Q: What does PET-OMAD-S (machine-learned potential) give for BaPbZr$_2$O$_6$ (Amm2) (under 6 GPa)?
A: The V/N is 14.0 Å³ per atom.

Task: estimate the SevenNet-l3i5+D3(BJ) (machine-learned potential) result for W$_2$Mo$_2$S$_7$Se (P3m1) ((0001) biaxial strain, ε$_∥$ = +2%, ε$_⊥$ = 0).
Answer: strain energy per atom 11.54 meV atom⁻¹ and average in-plane stress (tensile positive) 4.996 GPa

Task: estimate the LAK result for Heusler TiCo$_2$Sn (under 3 GPa) (remark: doubtful: the average over energy may be far from the value at the Fermi level itself, and can even change the other way).
Answer: spin polarization near E$_F$ 98.53 %

Q: What does DFT-LDA give for GeSi3O8 (Cmmm)?
A: The theoretical bandgap energy is 3.80 eV.

Q: What does r2SCAN+rVV10 give for AgTlTe$_2$ (I$\bar{4}$m2) (remark: doubtful)?
A: The density of states N(E) averaged over approximately E$_F$ ± 0.2 eV is 0.343 states/eV per atom.

Q: What does r2SCAN meta-GGA give for NbSiC2 (P63mc) (at 8 GPa)?
A: The V/N is 11.9 Å³ per atom.

Q: What does GFN1-xTB (tight binding) give for α-Si$_3$N$_4$ (+1.5% [1$\bar{1}$00]/[0001] shear strain) (remark: doubtful)?
A: The harmonic mean of the directional hole effective masses is 2.415 m0.

Q: What does PET-OMAD-S (machine-learned potential) give for ZnIn$_2$Se$_4$ (I$\bar{4}$) (+1.5% equibiaxial strain in (001))?
A: The V/N is 26.8 Å³ per atom.
Experimentally, unstrained ZnIn2Se4 (I-4) has a volume of 26.60 Å³/atom (diffraction).

Task: estimate the DFT (PBE) result for MnPdCuGe (I4$_1$/amd).
Answer: maximum local spin moment 3.090 Bohr magnetons

Task: estimate the DFT (PBEsol) result for Cu$_2$In$_2$S$_3$Se (C2).
Answer: shortest Cu nearest-neighbour distance 2.273 Å and maximum first-shell bond length around copper 2.429 Å

Q: What does DFT (PBEsol) give for HfRuTi2O8 (C2/m) (on the lattice of HfZrTi2O8)?
A: The density of states N(E) averaged over approximately E$_F$ ± 0.4 eV is 0.299 states/eV per atom, the spin polarization near E$_F$ is -67.48 % and the maximum local spin moment is 1.376 Bohr magnetons.

Task: estimate the DFT (PBE) result for CaMg$_7$Sn$_4$ (P$\bar{4}$3m).
Answer: V/N 27.5 Å³ per atom

Q: What does DFT (PBE) give for WSiC$_2$ (Pm) (+1% uniaxial deformation along [010])?
A: The V/N is 11.8 Å³ per atom.

Q: What does DFT-LDA give for Nb2CN (P4/nmm) (-1.6% uniaxial strain along [001])?
A: The density of states N(E) averaged over approximately E$_F$ ± 0.2 eV is 0.418 states/eV per atom.

Task: estimate the PET-MAD-S 1.6 (machine-learned potential) result for C11b MoSi$_2$ (+1.2% uniaxial deformation along [001]).
Answer: V/N 13.4 Å³ per atom
Measurements on unstrained MoSi2 (I4/mmm) find a volume of 13.42 Å³/atom (diffraction).

Task: estimate the LDA (VWN) result for CaMg2Bi2 (P-3m1).
Answer: harmonic mean of the directional hole effective masses 0.080 m0
Measurements on it find a hole mass of 0.46 m_e (single crystal, density-of-states mass from room-temperature Seebeck and Hall data).

Q: What does r2SCAN meta-GGA give for PtPdGeSi (Pm) (+0.8% uniaxial deformation along [100])?
A: The theoretical bandgap energy is 0.00 eV.

Q: What does SevenNet-l3i5 (machine-learned potential) give for IrNiCu$_4$Ga$_4$ (P4mm) (-0.75% uniaxial deformation along [001])?
A: The strain energy per atom is 0.177 meV atom⁻¹ and the uniaxial stress σ (positive in tension) is -0.575 GPa.

Q: What does rev-vdW-DF2 give for SbB$_2$N$_3$ (P3m1)?
A: The formation energy per atom is -0.01 eV atom⁻¹.

Q: What does DFT (PBE) give for Cr3B4 (Immm) (-1% biaxial strain in the (001) plane)?
A: The maximum first-shell bond length around chromium is 2.333 Å and the lattice strain perpendicular to the (001) planes is 0.546 %.

Q: What does AM05 give for TaNbCN (P3m1) (+2.4% uniaxial strain along [0001])?
A: The density of states N(E) averaged over approximately E$_F$ ± 0.2 eV is 0.543 states/eV per atom and the mean carrier speed at the Fermi energy is 3.631 10⁵ m/s.

Q: What does SevenNet-0 (machine-learned potential) give for TiMn4Al8 (I4/mmm) (+6.75% shear strain between [110] and [001])?
A: The strain energy per atom is 7.396 meV atom⁻¹ and the shear component of the stress tensor is 2.367 GPa.

Q: What does DFT (PBE) give for In$_4$NPAs$_2$ (Cm) (+1% equibiaxial strain in (001))?
A: The maximum first-shell bond length around indium is 2.745 Å and the lattice strain perpendicular to the (001) planes is -1.013 %.

Task: estimate the DFT (PBE) result for PbZrO$_3$ (P4mm) (remark: without LO-TO splitting).
Answer: highest phonon wavenumber at q = 0 (without LO–TO splitting) 536 cm⁻¹